Gd2Pd2Pb (P4/mbm): calculated and measured properties

Lattice constant a
- calculated, DFT-PBEsol: 7.737 Å
- calculated, PBE+U: 7.96 Å
- experiment: 7.783 Å (diffraction)

Lattice constant c
- calculated, PBE+U: 3.713 Å
- calculated, DFT-PBEsol: 3.707 Å
- experiment: 3.721 Å (diffraction)

Volume
- calculated, DFT-r2SCAN: 22.88 Å³/atom
- calculated, DFT-PBEsol: 22.19 Å³/atom
- calculated, PBE+U: 23.53 Å³/atom
- calculated, PET-OMat-S (machine-learned potential): 23.46 Å³/atom
- calculated, DFT-PBE: 23.42 Å³/atom
- experiment: 22.54 Å³/atom (diffraction)